* tin monosulfide (space group Pnma, #62), -2.4% biaxial strain in the (010) plane: DFT-PBEsol (remark: doubtful) one-third of the trace of the high-frequency dielectric tensor 21.51, mean long-wavelength refractive index 4.638 [expt.: SnS (Pnma): refractive index = 3.6 (single crystal, doped, infrared reflectivity); unstrained SnS (Pnma): electronic permittivity = 19 (single crystal, along b, 300 K, oscillator fit to polarised far-infrared reflectivity)]
* c-boron phosphide: DFT (LDA) one-third of the trace of the high-frequency dielectric tensor 9.192, mean long-wavelength refractive index 3.032, optical birefringence (extraordinary minus ordinary) 0.000 [expt.: electronic permittivity = 8.2 (zinc-blende), refractive index = 3.251 (at 500 nm, 298 K)]
* BeHgZn2S4 (space group P3m1, #156): DFT-PBE (remark: doubtful) one-third of the trace of the high-frequency dielectric tensor 6.555, mean long-wavelength refractive index 2.560
* potassium nitrate (space group R3m, #160): DFT (LDA) one-third of the trace of the high-frequency dielectric tensor 2.173, mean long-wavelength refractive index 1.474, optical birefringence (extraordinary minus ordinary) -0.204 [expt.: KNO3 (Pnma): refractive index = 1.335 (at 589 nm, lower of two listed indices); KNO3 (niter, Pnma): size of the birefringence = 0.172 (single crystal, at 589 nm)]
* ordered In0.5Al0.5N (space group P3m1, #156), -1.5% uniaxial strain along [0001]: DFT (LDA) (remark: doubtful) one-third of the trace of the high-frequency dielectric tensor 6.113
* KO3Br (space group R3m, #160), +2.4% uniaxial strain along [1-100]: DFT-PBEsol one-third of the trace of the high-frequency dielectric tensor 2.736, mean long-wavelength refractive index 1.654 [expt.: unstrained KO3Br (rhombohedral, R3m): refractive index = 1.68 (single crystal, at 589 nm, in the basal plane)]
* ordered SnS1.5Se0.5 (space group P3m1, #156): DFT (LDA) (remark: doubtful) one-third of the trace of the high-frequency dielectric tensor 9.776
* ordered Mg0.25Zn0.75O (space group P3m1, #156): DFT-PBEsol (remark: doubtful) one-third of the trace of the high-frequency dielectric tensor 4.494, mean long-wavelength refractive index 2.120
* Y2SSe2 (space group P-6m2, #187): DFT-PBE one-third of the trace of the high-frequency dielectric tensor 6.290
* Mg2PBr (space group P-6m2, #187): DFT-PBEsol (remark: doubtful) one-third of the trace of the high-frequency dielectric tensor 6.066, mean long-wavelength refractive index 2.463
* B3NP2 (space group Imm2), +2% biaxial strain in the (100) plane: DFT-PBEsol (remark: doubtful) one-third of the trace of the high-frequency dielectric tensor 8.678, mean long-wavelength refractive index 2.946
* KRbBi2F8 (space group P2/m, #10): DFT (r2SCAN) one-third of the trace of the high-frequency dielectric tensor 2.566
* Na3Cl2F (space group I4/mmm, #139), on the lattice of Ag3Cl2F: PBE+D3(BJ) one-third of the trace of the high-frequency dielectric tensor 2.372, mean long-wavelength refractive index 1.540, optical birefringence (extraordinary minus ordinary) -0.019
* TiSiC2 (space group P3m1, #156), -1% biaxial strain in the (0001) plane: DFT-PBEsol (remark: doubtful) one-third of the trace of the high-frequency dielectric tensor 12.96, mean long-wavelength refractive index 3.600
* ScGaGeSiO7 (space group P1, #1), -3% biaxial strain in the (001) plane: r2SCAN+D3(BJ)-ATM one-third of the trace of the high-frequency dielectric tensor 3.472, mean long-wavelength refractive index 1.863
* rock-salt CsCl (space group Fm-3m): DFT-PBEsol one-third of the trace of the high-frequency dielectric tensor 2.505, mean long-wavelength refractive index 1.583, optical birefringence (extraordinary minus ordinary) 0.000 [expt.: refractive index = 1.531 (rock-salt, at 656 nm, high-temperature phase); CsCl (Pm-3m): electronic permittivity = 2.6]
* alpha-quartz GeO2 (space group P3221): DFT (LDA) one-third of the trace of the high-frequency dielectric tensor 3.204 [expt.: GeO2 (P42/mnm): electronic permittivity = 4.4 (along c)]
* InScNP (space group P3m1): DFT-PBE (remark: doubtful) one-third of the trace of the high-frequency dielectric tensor 8.986
* BaSiN2 (space group R3m, #160), on the lattice of PbSiN2: PBE+D3(BJ) (remark: doubtful) one-third of the trace of the high-frequency dielectric tensor 8.623, mean long-wavelength refractive index 2.937
* cubic SrTiO3 (space group Pm-3m), at 6 GPa: DFT-PBE one-third of the trace of the high-frequency dielectric tensor 6.164, mean long-wavelength refractive index 2.483, optical birefringence (extraordinary minus ordinary) 0.000 [expt.: SrTiO3 (Pm-3m) at ambient pressure: electronic permittivity = 6.1 (from refractive index squared), refractive index = 2.49; SrTiO3 (phase not stated) at ambient pressure: size of the birefringence = 0.0024 (single crystal, fully 18O-substituted, approximate low-temperature maximum, under 1.40 kV/cm along [110], rotating analyzer)]
* MgS2 (space group R-3m, #166), started as C2/m: revPBE+D4 (remark: doubtful) one-third of the trace of the high-frequency dielectric tensor 6.101, mean long-wavelength refractive index 2.470
* Mg2ZnO3 (space group P-3m1), -2.4% biaxial strain in the (0001) plane, other dimensions held: DFT-PBE one-third of the trace of the high-frequency dielectric tensor 3.646, mean long-wavelength refractive index 1.909, optical birefringence (extraordinary minus ordinary) -0.003
* sodium tantalate (space group R3c, #161): DFT (r2SCAN) one-third of the trace of the high-frequency dielectric tensor 4.610, mean long-wavelength refractive index 2.147, optical birefringence (extraordinary minus ordinary) -0.004
* ordered In0.5Ga0.5S (space group P63mc, #186): PBE+D3(BJ) (remark: doubtful) one-third of the trace of the high-frequency dielectric tensor 6.831, mean long-wavelength refractive index 2.614